{"compound": "MoAl₅", "space_group": "P6₃22", "system": "Bi incorporated on the Mo sublattice (Bi_{Mo}), 1 in every 8 substituted", "method": "DFT (LDA)", "remark": "doubtful: it includes the strain energy of another functional's geometry", "substitution energy [eV]": 4.78}
{"compound": "permingeatite (Cu₃SbSe₄)", "system": "Ga incorporated on the Cu sublattice (Ga_{Cu}) (site 2 of 2), 1 in every 12 substituted", "method": "DFT (r2SCAN)", "lattice constant a [Å]": 5.702, "lattice constant c [Å]": 11.36, "mean distance from the doped site to its 4 nearest neighbours [Å]": 2.453, "change in volume per atom [%]": 1.992}
{"compound": "CdHg₃Zn₃Te₇", "space_group": "R3m", "system": "neutral antisite Hg on the Zn sublattice (Hg_{Zn}) (site 2 of 3), 42-atom cell, μ_i = μ_i(pure element)", "method": "DFT (PBEsol)", "remark": "doubtful: it includes the strain energy of another functional's geometry", "formation energy [eV]": 0.43}
{"compound": "GaAl3As4", "space_group": "I-42m", "system": "Sn substituting for Al (site 1 of 2), 1 in 15", "method": "BLYP", "remark": "doubtful: it includes the strain energy of another functional's geometry", "substitution energy [eV]": 2.51}
{"compound": "cubic Laves phase ZrFe₂", "method": "DFT (r2SCAN)", "density of states within about 0.4 eV of the Fermi level [states/eV per atom]": 0.586, "spin polarisation near the Fermi level [%]": 1.13, "largest spin moment on one atom [μB]": 2.430, "experimental value": "ordered moment = 2.11 μB (single crystal, for Fe, 4.2 K, polarized and unpolarized neutron diffraction)"}
{"compound": "Pt₅SbSi", "space_group": "P4/mmm", "method": "r²SCAN+rVV10+SOC", "volume [Å³/atom]": 15.9}
{"compound": "Ag2HgGeSSe3", "space_group": "Cm", "system": "Ga substituting for Ge, 1 in 4", "method": "optB88-vdW", "remark": "doubtful: it includes the strain energy of another functional's geometry", "substitution energy [eV]": -0.45}
{"compound": "ZrPtZnIn", "space_group": "F-43m", "system": "(110) surface, 4.6 Å film", "method": "DFT (r2SCAN)", "theoretical band gap [eV]": 0.00}
{"compound": "Rb₂Cu₂TiS₄", "space_group": "P4₂/mcm", "system": "Zn incorporated on the Cu sublattice (Zn_{Cu}), 1 in every 8 substituted", "method": "SOGGA11", "theoretical widest gap near the Fermi level [eV]": 1.648, "theoretical gap between filled and empty levels [eV]": 0.000, "experimental value": "undoped Rb2Cu2TiS4 (P42/mcm): optical gap = 2.19 eV (at an unstated temperature, from optical measurements)"}
{"compound": "Ta5TiC5Si", "space_group": "Cm", "method": "hybrid DFT (HSE06)", "density of states within about 0.4 eV of the Fermi level [states/eV per atom]": 0.256}
{"compound": "Sn₂PtS₆", "space_group": "R3̄", "method": "HSE06+D3", "theoretical smallest direct gap [eV]": 2.790}
{"compound": "Sn₂STe", "space_group": "Pmc2₁", "method": "PET-MAD-S 1.6 (machine-learned potential)", "shear modulus (Hill average) [GPa]": 12.56, "Young's modulus (Hill average) [GPa]": 31.78, "Poisson's ratio (Hill average)": 0.265, "longitudinal speed of sound in a polycrystal [km/s]": 2.670, "transverse speed of sound in a polycrystal [km/s]": 1.510, "elastic Debye temperature [K]": 161.0}
{"compound": "InAl5Sb6", "space_group": "P3m1", "method": "DFT (r2SCAN)", "lattice constant a [Å]": 4.413, "lattice constant c [Å]": 21.61}
{"compound": "ScRu₄Sn₃(100)", "space_group": "I4/mmm", "system": "slab thickness = 4.5 Å", "method": "DFT (PBEsol)", "surface energy [J/m2]": 1.80}
{"compound": "Cd₄HgSeTe₄", "space_group": "Imm2", "method": "PET-MAD-S 1.6+D3(BJ) (machine-learned potential)", "volume [Å³/atom]": 33.3}
{"compound": "RuPt(110)", "space_group": "P4/nmm", "system": "slab thickness = 7.6 Å", "method": "hybrid DFT (HSE06)", "density of states within about 0.2 eV of the Fermi level [states/eV per atom]": 0.846}
{"compound": "In₃Ga₂Al₂As₇", "space_group": "P1", "system": "neutral antisite In on the Ga sublattice (In_{Ga}) (site 2 of 2), 28-atom cell, μ_i = μ_i(pure element)", "method": "DFT (PBEsol)", "formation energy [eV]": 0.26}
{"compound": "CaMn₂NP(100)", "space_group": "Cmcm", "system": "slab thickness = 7.1 Å", "method": "DFT (PBEsol)", "density of states within about 0.2 eV of the Fermi level [states/eV per atom]": 0.648, "largest spin moment on one atom [μB]": 1.920}
{"compound": "NbCoP(101̄0)", "space_group": "P6̄2m", "system": "slab thickness = 5.2 Å", "method": "DFT (PBEsol)", "surface energy [J/m2]": 2.90}
{"compound": "SnGe₂Se₂Te(110)", "space_group": "Cmc2₁", "system": "slab thickness = 11.4 Å", "method": "vdW-DF2", "ionization energy [eV]": 4.79}
{"compound": "CsNa₂H₃", "space_group": "Immm", "system": "neutral H vacancy defect (v_{H}) (4-fold site), supercell of 30 atoms", "method": "PBEsol+D3(BJ)", "net spin moment of the cell [μB]": 0.999, "largest spin moment on one atom [μB]": 0.019}
{"compound": "Y₈Zn₂In", "space_group": "C2/m", "method": "DFT (PBEsol)", "volume [Å³/atom]": 26.6}
{"compound": "SnTiNb₂S₈", "space_group": "Cm", "system": "isolated sheet, thickness of 2 layers", "method": "HSE12", "work function [eV]": 6.00}
{"compound": "Ca₃Zn₂Ge₄(110)", "space_group": "C2/m", "system": "slab thickness = 11.7 Å", "method": "DFT (r2SCAN)", "surface energy [J/m2]": 0.79}
{"compound": "GaAl₅N₅As", "space_group": "Cm", "method": "DFT (PBEsol)", "volume [Å³/atom]": 12.2}
{"compound": "Ta₄MnNb₅Ni₂", "space_group": "C2/m", "method": "DFT (PBEsol)", "volume [Å³/atom]": 16.1}
{"compound": "ZrSiP₂", "space_group": "P1", "method": "optB88-vdW", "density of states within about 0.4 eV of the Fermi level [states/eV per atom]": 0.090}
{"compound": "GaPbIO6", "space_group": "P312", "method": "DFT (PBEsol)", "elastic constant C13 [GPa]": 60.20, "elastic constant C33 [GPa]": 115.9, "elastic constant C44 [GPa]": 41.63, "Poisson's ratio (Hill average)": 0.309, "longitudinal speed of sound in a polycrystal [km/s]": 4.938, "transverse speed of sound in a polycrystal [km/s]": 2.595}
{"compound": "ZrNb5N6", "space_group": "P-6m2", "system": "O substituting for N (site 1 of 3), 1 in 24", "method": "DFT (PBEsol)", "density of states within about 0.4 eV of the Fermi level [states/eV per atom]": 0.254}
{"compound": "PdCuZnAl(110)", "space_group": "P4mm", "system": "slab thickness = 12.9 Å", "method": "r²SCAN+D3(BJ)", "theoretical band gap [eV]": 0.00}
{"compound": "Ag₅Cu₂", "space_group": "I4/mmm", "method": "EAM (force field)", "shear modulus (Hill average) [GPa]": 32.07, "Young's modulus (Hill average) [GPa]": 87.78, "elastic constant C11 [GPa]": 156.1, "elastic constant C12 [GPa]": 73.95, "elastic constant C13 [GPa]": 103.1, "elastic constant C33 [GPa]": 129.3}
{"compound": "Ca2S", "space_group": "R-3m", "system": "neutral S vacancy, 24-atom cell", "method": "DFT (r2SCAN)", "density of states within about 0.4 eV of the Fermi level [states/eV per atom]": 0.466}